## K2CoPdF6 (No. 148)
r2SCAN+U results
calculated density: 4.13 g/cm³

## Cu3BrCl2 (No. 119)
hybrid DFT (HSE06) results
calculated energy band gap: 2.35 eV

## ErNiB2 (No. 62)
DFT (PBE) results
calculated density: 8.91 g/cm³
E_hull (compound itself excluded from the hull): 89 meV atom⁻¹
electronic DOS g(EF): 0.53 per eV per atom

## LaLuS3 (No. 63)
hybrid DFT (HSE06) results
calculated direct band gap: 2.01 eV

## Tl2SnS3 (No. 63)
DFT (r2SCAN) results
calculated density: 6.10 g/cm³
E_hull (compound itself excluded from the hull): 3 meV atom⁻¹
atomisation energy per atom: 3.22 eV/atom
experimental value: Tl2SnS3 (monoclinic, C2/m): density 6.34 g/cm³

## ZnS2O7 (C2/c)
G0W0@r2SCAN results
minimum over k of Ec(k) − Ev(k) in r2SCAN-based G0W0: 8.52 eV
direct QP gap minus fundamental QP gap (G_0W_0 from r2SCAN): 0.00 eV

## Pr2MgMnO6 (No. 148)
r2SCAN+U results
remark: 4f levels left out
calculated direct band gap: 3.12 eV

## RbAuC2 (No. 123)
DD-r2SCANH with spin-orbit coupling results
Eg^dir − Eg (DD-r2SCANH): 0.12 eV

## CsYbCl3 (No. 221)
DFT (PBE) results
average volume per atom: 32.9 Å3/atom

## V2Co3RhGa2 (No. 115)
DFT (PBE) results
average volume per atom: 12.5 Å3/atom

## SrEuNBr (P63mc)
DFT (r2SCAN) results
remark: the magnetic order is undecided
magnetic moment per atom: 1.75 μB per atom

## gamma-caesium lead chloride
an optimally tuned hybrid (PBE-based, with a spin-orbit correction) results
calculated Eg^dir − Eg (optimally tuned hybrid): 0.00 eV

## KVMoF6 (No. 131)
r2SCAN+U results
magnetic moment per atom: 0.00 μB per atom

## nickel monoboride (No. 61)
DFT (r2SCAN) results
average volume per atom: 8.0 Å3/atom
experimental value: NiB (Cmcm): volume 8.02 Å³/atom (diffraction)

## LuCo3B2 (No. 191)
PBEsol, quasi-harmonic to first order results
PBEsol thermal expansion coefficient of lattice parameter c at T = 300 K: 10.8 ×10⁻⁶ K⁻¹

## NiCoPt2O6 (No. 65)
hybrid DFT (HSE06) results
calculated energy band gap: 2.70 eV

## TlBaTaSe4 (No. 11)
DFT (PBE) results
calculated energy band gap: 2.07 eV

## W2MoO2Br11 (No. 1)
r2SCAN+rVV10 results
E_form: -0.92 eV/atom

## RbLuO2 (No. 166)
hybrid DFT (HSE06) results
calculated direct band gap: 5.11 eV
calculated density: 7.41 g/cm³
E_hull (compound itself excluded from the hull): -84 meV atom⁻¹
experimental value: density 7.6 g/cm³

## AgAu3I4 (No. 12)
r2SCAN+rVV10 results
magnetic moment per atom: 0.00 μB per atom

## K3CuO2 (I4/mmm)
hybrid DFT (HSE06) results
calculated direct band gap: 2.93 eV

## NiSnSb2 (No. 71)
hybrid DFT (HSE06) results
calculated energy band gap: 0.00 eV

## bismuth zinc titanate (No. 38)
HSE06+D3 results
calculated energy band gap: 2.64 eV

## CmPt (No. 62)
DFT (r2SCAN) results
maximum magnetic moment on an individual atom: 6.80 Bohr magnetons
spontaneous magnetization: 0.00 T
magnitude of the spin polarization at the Fermi level: 0.0 %
magnetic energy difference ΔE = E_other − EFM (lowest-energy other order): -15 meV per magnetic atom